SrSi2-type barium disilicide by DFT-LDA => volume 24.3 Å³/atom [experiment: BaSi2 (P-3m1): volume = 25.20 Å³/atom (diffraction)]
LuGa3 [Pm-3m] by DFT (PBEsol) => volume 17.7 Å³/atom [experiment: volume = 18.11 Å³/atom (diffraction)]
Y3SiC [Pm-3m] by TM => volume 21.7 Å³/atom
hafnium disulfide [Pnma, #62] by DFT (PBEsol) => volume 17.2 Å³/atom
Ag5Li3 [P4/mmm, #123], at p = 6 GPa by WC => volume 15.2 Å³/atom
AuGe4 [Ccce, #68] by PET-MAD-S 1.6 (machine-learned potential) => volume 19.1 Å³/atom
NbSn2 [Fddd, #70], (001) biaxial strain, ε = +1.6% by PET-OMat-S (machine-learned potential) => volume 23.3 Å³/atom [experiment: unstrained NbSn2 (Fddd): volume = 22.19 Å³/atom (diffraction)]
Ba3Mg3In2Ga [P-62m, #189] by r2SCAN+SOC => volume 32.7 Å³/atom
Hf4Fe4Au2Rh2AlIn3 [Fmm2, #42] by DFT (PBEsol) (remark: doubtful) => volume 16.0 Å³/atom
ReFe2Al [F-43m, #216] by DFT-LDA => volume 11.9 Å³/atom
HfZr2VS8 [C222] by MACE-MPA-0 (machine-learned potential) => volume 22.9 Å³/atom
Mg3Y3PtCu2 [P-62m, #189] by DFT-LDA => volume 20.0 Å³/atom
MgZr4N5 [Immm, #71], (001) biaxial strain, ε = +1.5% by PET-OMAD-S (machine-learned potential) => volume 11.8 Å³/atom
RbLiPbF6 [P312, #149] by DFT (PBEsol) => volume 17.7 Å³/atom
Rh5Co [P-3m1, #164] by rVV10 => volume 14.0 Å³/atom
AuCu2Ag [I-4m2, #119] by hybrid DFT (HSE06) => volume 14.9 Å³/atom
In6AsS4 [Cmcm, #63] by DFT (PBEsol) => volume 24.8 Å³/atom
CdSb2 [Pa-3, #205] by TPSS => volume 29.0 Å³/atom
MgCdPbHgSe4 [I-4, #82], at p = 1.5 GPa by DFT (PBEsol) => volume 29.3 Å³/atom
Nb2Co7 [C2/m, #12] by DFT (PBEsol) => volume 11.6 Å³/atom
Y3CoAg2 [P4/mmm, #123] by DFT (PBEsol) => volume 21.2 Å³/atom
Nb5Te2 [I4/mmm, #139], (001) biaxial strain, ε = +2% by r2SCAN+D3(BJ) => volume 21.4 Å³/atom
Cr3Al4 [I4/mmm, #139], (001) biaxial strain, ε = -0.8% by DFT (PBEsol) => volume 13.1 Å³/atom
strontium arsenide [Fdd2, #43] by optB88-vdW => volume 36.7 Å³/atom